First-principles data

HSE06 gives Ga2S2Te in I41md a unit-cell parameter a of 7.140 Å, a lattice constant c of 10.25 Å and a ρ of 4.208 g/cm^3.

PBEsol predicts that Y4Sb3S in Pmm2, #25 (lattice fixed to that of Y4Sb3Se) has a DOS within ~0.2 eV of E_F of 0.361 states/eV per atom.

r2SCAN predicts that NaSnH in P21/m, #11 has a G_H of 13.74 GPa, a Hill Young's modulus E_H of 33.89 GPa, a Poisson's ratio (Voigt–Reuss–Hill average) of 0.234, a polycrystalline longitudinal sound velocity of 3.283 km s⁻¹, a polycrystalline transverse sound velocity of 1.935 km s⁻¹ and a Debye temperature Θ_D from the average sound velocity of 229.5 K.

HSE06 gives MnAg3 in I4/mmm, #139 (remark: not the ground state) a DOS within ~0.2 eV of E_F of 0.264 states/eV per atom, an electron spin polarization in an energy window around E_F of -14.04 % and a largest local magnetic moment (spin contribution) of 4.592 μB.

HSE06 predicts that IrGa2 in Fm-3m, #225 has a DOS within ~0.2 eV of E_F of 0.373 states/eV per atom and an average Fermi velocity of 10.20 10⁵ m/s.

r2SCAN predicts that Pb3S2Te in P-3m1, #164 (P-3m1 ordered phase, 17% dissimilar pairs) has an energy relative to the P-3m1 ordering with 33% unlike pairs of 0.848 meV atom⁻¹.

rev-vdW-DF2 gives V2NbSe4Te2 in P-6m2 a magnetic moment of 0.26 Bohr magnetons per atom.

r2SCAN predicts that Mo4Co2CuNi in Pmm2, #25 has a ΔE_f of 0.16 eV/atom.

GAM predicts that ZnPd2In in P63/mmc, #194 (remark: doubtful) has a DOS within ~0.2 eV of E_F of 0.376 states/eV per atom.

PET-OMat-S (machine-learned potential) gives Ba3MgFe2O9 in P-3m1, #164 a lowest Γ-point phonon frequency excluding acoustic modes (imaginary reported as negative) of 78.19 cm-1.

rVV10 predicts that C5FeSe5 in C2/c, #15 (under biaxial strain of -1% in the (100) plane) has a directionally averaged hole effective mass (harmonic mean) of 1.426 mₑ, an energy relative to the unstrained structure of 0.229 meV atom⁻¹ and a mean in-plane stress σ_∥ (positive = tensile) of -0.154 GPa.

PBEsol predicts that ZrPd3 in Pm-3m, #221 has an incompressibility of 197 GPa.

HSE06 predicts that HgWO4 in I41/a, #88 has a volume per atom of 13.2 Å3/atom. As measured, HgWO4 (C2/c) has a volume of 13.47 Å³/atom (295 K, diffraction).

LDA predicts that CdHg4SeTe4 in Imm2, #44 (remark: doubtful: it includes the strain energy of another functional's geometry) has a ΔE_f of -0.19 eV/atom.

r²SCAN+D4 gives Al7PAs2Sb4 in R3m, #160 (4 GPa) an effective mass of electrons of 0.35 mₑ.

r2SCAN gives NiCuAl in Imma a DOS within ~0.2 eV of E_F of 0.476 states/eV per atom.

EAM (force field) predicts that Fe6PtPd in Fm-3m, #225 has an incompressibility of 144 GPa.

r2SCAN predicts that InS in Pnnm, #58 has a calculated bandgap energy of 1.79 eV. In experiments on it, the band gap is 1.9 eV (orthorhombic).

PBEsol+SOC gives V3CrN4 in R-3m, #166 a calculated bandgap energy of 0.00 eV.

PBEsol predicts that CaMnRhP2 in I-4m2, #119 has a ΔE_f of -0.96 eV/atom.

r2SCAN gives Lu2Ni8ZnAu in P-4m2, #115 (lattice fixed to that of Sc2Ni8ZnAu) a mean nearest-neighbor separation of 2.491 Å and a mean distance between the lutetium site and the 16 closest atoms of 2.822 Å.

r2SCAN gives Ag2SiS3 in P21/c (+1% uniaxial strain along [010]) a directionally averaged hole effective mass (harmonic mean) of 1.772 mₑ, an energy relative to the unstrained structure of 0.250 meV atom⁻¹ and a stress along the uniaxial loading direction (positive for tension) of 0.396 GPa.

WC predicts that chalcopyrite CdSiP2 (ε_[110] = -2.4%, uniaxial) has a directionally averaged hole effective mass (harmonic mean) of 0.286 mₑ. Experimentally, unstrained CdSiP2 (chalcopyrite, I-42d) has a hole mass of 0.7 m_e.

PET-OMat-S (machine-learned potential) predicts that Co4In3Sn3 in P2/c, #13 (remark: without LO-TO splitting) has a top zone-centre optical mode of 232 cm-1.

r2SCAN predicts that InAl4N2Sb3 in R3m, #160 has a DOS within ~0.2 eV of E_F of 0.163 states/eV per atom.

SevenNet-l3i5 (machine-learned potential) gives CsHfSb in P4/nmm, #129 (remark: without LO-TO splitting) a top zone-centre optical mode of 167 cm-1.

r2SCAN gives Ta3Nb2VAs3P3 in C2, #5 (ε_[001] = +1.5%, uniaxial) an energy relative to the unstrained structure of 3.592 meV atom⁻¹ and a stress along the uniaxial loading direction (positive for tension) of 4.696 GPa.

r2SCAN predicts that CaRuC in P4/nmm, #129 (6 GPa) has a volume per atom of 17.2 Å3/atom.

r2SCAN gives La5Ag2Sn in I4/mcm, #140 a ρ of 6.820 g/cm^3, a mean nearest-neighbor separation of 3.234 Å, a unit-cell parameter a of 8.559 Å, a lattice constant c of 13.68 Å and a mean distance between the silver site and the 9 closest atoms of 3.250 Å.

PBEsol gives Co5CuAl4 in P4/mmm, #123 a magnetic moment of 0.07 Bohr magnetons per atom.

PBEsol predicts that BiAlPAs in Cm, #8 has a ΔE_f of -0.05 eV/atom.

r2SCAN predicts that Co2Ni2Cu3 in Imm2, #44 has a unit-cell parameter a of 2.469 Å, a lattice constant b of 3.645 Å, a lattice constant c of 17.15 Å, a ρ of 9.162 g/cm^3, a mean nearest-neighbor separation of 2.441 Å and a minimum distance from Cu to its nearest neighbors of 2.425 Å.